DFT results

With r2SCAN, we obtain for Li2ZrN2 (lithium zirconium nitride) in P-3m1, no. 164 a crystal density of 4.37 g/cm³ and an atomisation energy per atom of 5.00 eV/atom. Calculations on NaCdIn3(P2S6)3 in R3, no. 146 with r2SCAN+rVV10 yield an E_form of -0.6 eV/atom. Calculations on Ni3InBi in Pnma, no. 62 with HSE06 yield a maximum atomic magnetic moment μ_max of 0.12 μB and a net magnetization of 0.03 T. Calculations on KPtGa2 in P21/c, no. 14 with r2SCAN+rVV10 yield a crystal density of 6.38 g/cm³, an energy above the convex hull of competing phases of 58 meV per atom and an atomisation energy per atom of 3.69 eV/atom. Calculations on LaNiGa2 in Cmcm, no. 63 with r2SCAN yield a volume per atom of 20 Å³/atom. With r2SCAN+rVV10, we obtain for ordered Mg0.5Hg0.5Te(10-11) surface in R-3m, no. 166 (remark: perhaps lowered by a distortion) a specific surface energy of 0.3 J/m². Calculations on TiTa2C2(01-18) surface in R-3m, no. 166 with r2SCAN yield a specific surface energy of 2.7 J/m². With PBEsol, we obtain for CaPbGeO4 in Pnma a computed Eg^dir of 2.96 eV. With r2SCAN, we obtain for KGd2H2S2 in R-3m, no. 166 a crystal density of 4.92 g/cm³, an energy above the convex hull of competing phases of 30 meV per atom, an atomisation energy per atom of 4.30 eV/atom and an electronic density of states at the Fermi level N(EF) of 0.12 per eV per atom. Calculations on ordered Hg0.25Zn0.75Te in Pmn21, no. 31 with r2SCAN+rVV10 yield an E_form of -0.4 eV/atom. With r2SCAN, we obtain for Li13Zn4N7 in R3m, no. 160 an E_form of -0.5 eV/atom. Calculations on the (111) surface of La2RuVO6 in P21/c with r2SCAN yield a specific surface energy of 1.5 J/m². With r2SCAN, we obtain for the (02-21) surface of Ni2Ga2Al in P-3m1 (no spin) a specific surface energy of 1.7 J/m². Calculations on LaDyO2Cl2 in P4/nmm, no. 129 with r2SCAN+rVV10 (remark: 4f levels left out) yield a computed Eg^dir of 4.53 eV. With r2SCAN+rVV10, we obtain for RbBaPdTaO6 in F-43m a volume per atom of 13 Å³/atom. With r2SCAN+U, we obtain for Cs2CoF6 in Fm-3m a volume per atom of 20 Å³/atom. As measured, it has a volume of 19.68 Å³/atom (diffraction). With r2SCAN, we obtain for Sr3La5Mn4Ta4O24 in P1, no. 1 a crystal density of 7.17 g/cm³, an energy above the convex hull of competing phases of 28 meV per atom and an atomisation energy per atom of 6.62 eV/atom. With r2SCAN, we obtain for Ni3Cu2(0001) surface in R-3m, no. 166 a r²SCAN adsorption energy E_ads of molecularly adsorbed H2O of -0.26 eV. With PBEsol, we obtain for TaNi12Si3 in Im-3m, no. 229 a crystal density of 9.34 g/cm³, an energy above the convex hull of competing phases of 21 meV per atom and an electronic density of states at the Fermi level N(EF) of 0.29 per eV per atom. Calculations on CaPrGe3 in Cmcm with r2SCAN (remark: 4f levels left out) yield a computed electronic band gap of 0.0 eV. With r2SCAN, we obtain for the (110) surface of LaPtAuSn2 in P21/m a specific surface energy of 1.0 J/m². With r2SCAN, we obtain for Mg5Zn2O7(401) surface in C2/m, no. 12 a specific surface energy of 1.0 J/m². With r2SCAN+rVV10, we obtain for ordered Ba2AgAsSe0.5S0.5 in P-3m1, no. 164 a shear modulus G of 30 GPa and a Young's modulus E of 75 GPa. Calculations on Mg3AsP in P3m1, no. 156 with a search for surface states (r2SCAN) (remark: a learned potential puts a cut that couldn't be used 0.26 J/m² lower) yield a computed portion of the bandgap spanned by surface states of 0.31 eV, a computed intrusion of filled surface bands into the bulk gap of 0.00 eV and a computed extent of unoccupied surface states into the band gap of 0.31 eV. Calculations on W7S30(001) surface in P1, no. 1 with r2SCAN+rVV10 yield a χ (semilocal DFT) of 3.75 eV and an ionization energy (IE) calculated with a semilocal XC functional of 5.61 eV. With r2SCAN+U, we obtain for Co8(TeO4)(SO4)7 in Pm, no. 6 a crystal density of 4.03 g/cm³. Calculations on YRuSi in Pnma, no. 62 with r2SCAN yield an E_form of -0.9 eV/atom. With HSE06+D3, we obtain for HgI2 in Ibam a magnetic moment per atom of 0.0 μB/atom. With r2SCAN, we obtain for YCr4C4(100) surface in I4/m, no. 87 a r²SCAN adsorption energy E_ads of molecularly adsorbed NH3 of -1.11 eV. Calculations on LaGaF in R-3m, no. 166 with r2SCAN+rVV10 yield a crystal density of 6.21 g/cm³, an energy above the convex hull of competing phases of 46 meV per atom and an atomisation energy per atom of 5.12 eV/atom. Calculations on Li7Ti16N24 in Cmmm, no. 65 with r2SCAN yield an E_form of -1.6 eV/atom. With r2SCAN, we obtain for the (100) surface of Cu2SeS in I-42d a specific surface energy of 0.5 J/m².